Q: What does DFT (PBEsol) give for B2 IrAl (space group Pm-3m)?
A: The volume is 13 Å³/atom.

Task: estimate the MACE-MPA-0 (machine-learned potential) result for CsCl-type TaMo (1/1 superlattice).
Answer: volume 17 Å³/atom

Task: estimate the DFT (PBEsol) result for NaCl-type strontium oxide (+1% isotropic strain within the (111) plane).
Answer: volume 17 Å³/atom
When unstrained SrO (Fm-3m) is measured, the volume is 14.99 Å³/atom (diffraction).

Task: estimate the MACE-MPA-0 (machine-learned potential) result for Al1 C1 Mo1 Ti1 (space group P6₃mc).
Answer: volume 13 Å³/atom

Q: What does PET-OMAD-S (machine-learned potential) give for Lu2 Mg3 Sc1 (space group P-3m1)?
A: The volume is 24 Å³/atom.

Q: What does DFT (LDA) give for Ti2CGe MAX phase (space group P63/mmc) (at 12 GPa)?
A: The volume is 12 Å³/atom.

Q: What does DFT (r2SCAN) give for WNbAlC (space group P-6m2)?
A: The volume is 14 Å³/atom.

Task: estimate the PET-OMAD-S (machine-learned potential) result for TiRuNiSi2 (space group I-4m2).
Answer: volume 14 Å³/atom

Q: What does vdW-DF-cx give for B1 In1 N1 Sb1 (space group R3m)?
A: The volume is 18 Å³/atom.

Q: What does PET-OMat-S (machine-learned potential) give for perovskite potassium magnesium fluoride?
A: The volume is 13 Å³/atom.
Experiment gives KMgF3 (Pm-3m) a volume of 12.70 Å³/atom (diffraction).

Task: estimate the MACE-MPA-0 (machine-learned potential) result for IrO2 (space group P42/mnm) (-0.75% biaxial strain in the (100) plane).
Answer: volume 11 Å³/atom
In the lab, unstrained IrO2 (P42/mnm) shows a volume of 10.68 Å³/atom (diffraction).

Task: estimate the PET-OMAD-S (machine-learned potential) result for zincblende magnesium telluride.
Answer: volume 33 Å³/atom
In the lab, MgTe (P63mc) shows a volume of 33.00 Å³/atom (diffraction).

Task: estimate the DFT (PBEsol) result for delafossite copper scandium oxide (space group R-3m).
Answer: volume 13 Å³/atom
When it is measured, the volume is 12.75 Å³/atom (diffraction).

Task: estimate the DFT (PBEsol) result for Al3 N2 P1 (space group P3m1).
Answer: volume 13 Å³/atom

Q: What does PET-OMAD-S (machine-learned potential) give for α-gallium fluoride?
A: The volume is 12 Å³/atom.
Experimentally, GaF3 (R-3c) has a volume of 11.77 Å³/atom (293 K, diffraction).

Q: What does SevenNet-l3i5 (machine-learned potential) give for B2 ruthenium aluminide?
A: The volume is 14 Å³/atom.
Experiment gives RuAl (Pm-3m) a volume of 13.39 Å³/atom (diffraction).

Q: What does DFT (PBE) give for B2 VRu?
A: The volume is 14 Å³/atom.
When VRu (Pm-3m) is measured, the volume is 13.50 Å³/atom (diffraction).

Q: What does MACE-MPA-0 (machine-learned potential) give for Ru2IrNi (space group P3m1)?
A: The volume is 13 Å³/atom.

Q: What does DFT (PBEsol) give for Al1 Cu2 Ti1 (space group P4mm)?
A: The volume is 13 Å³/atom.
Measurements on Al1 Cu2 Ti1 (Fm-3m) find a volume of 13.66 Å³/atom (diffraction).

Q: What does DFT (PBEsol) give for ilmenite-type magnesium metagermanate (at a pressure of 4 GPa)?
A: The volume is 10 Å³/atom.
In experiments on MgGeO3 (R-3) at ambient pressure, the volume is 9.67 Å³/atom (diffraction).

Task: estimate the optB86b-vdW result for B20 PdAl.
Answer: volume 15 Å³/atom

Q: What does PET-OMAD-S (machine-learned potential) give for C15 HfNi₂?
A: The volume is 13 Å³/atom.
Measurements on it find a volume of 13.72 Å³/atom (diffraction).

Task: estimate the DFT (r2SCAN) result for copper gallium diselenide (space group R-3m).
Answer: volume 23 Å³/atom
Measurements on CuGaSe2 (I-42d) find a volume of 21.76 Å³/atom (293 K, diffraction).

Q: What does DFT (LDA) give for magnesium silicide (space group Fm-3m)?
A: The volume is 20 Å³/atom.
In the lab, it shows a volume of 21.22 Å³/atom (diffraction).

Task: estimate the non-SCC DFTB (tight binding) result for w-boron nitride (space group P6₃mc) (at a pressure of 3 GPa).
Answer: volume 6 Å³/atom
As measured, BN (F-43m) at ambient pressure has a volume of 5.91 Å³/atom (diffraction).

Q: What does LAK give for alpha-calcium fluoride?
A: The volume is 13 Å³/atom.
As measured, it has a volume of 13.58 Å³/atom (diffraction).

Task: estimate the vdW-DF-C09 result for Cu3Au-type Pt₃In (-1.5% isotropic strain within the (001) plane).
Answer: volume 16 Å³/atom
In the lab, unstrained Pt3In (Pm-3m) shows a volume of 15.86 Å³/atom (diffraction).

Task: estimate the PET-OMAD-S (machine-learned potential) result for rocksalt strontium telluride.
Answer: volume 36 Å³/atom

Task: estimate the DFT (r2SCAN) result for rocksalt lanthanum phosphide (under uniaxial strain of +0.75% in the [001] direction).
Answer: volume 28 Å³/atom
Experimentally, unstrained LaP (Fm-3m) has a volume of 27.34 Å³/atom (diffraction).

Q: What does PET-OMAD-S (machine-learned potential) give for TaMoN (space group P4/nmm)?
A: The volume is 12 Å³/atom.
In the lab, TaMoN (P4/nmm) shows a volume of 12.34 Å³/atom (diffraction).

Q: What does DFT (PBEsol) give for Pb4 Se1 Te3 (space group Pm-3m)?
A: The volume is 32 Å³/atom.

Task: estimate the DFT (PBEsol) result for zinc-blende BP (space group F-43m) (+0.5% uniaxial strain along [111]).
Answer: volume 12 Å³/atom
When unstrained BP (F-43m) is measured, the volume is 11.77 Å³/atom (diffraction).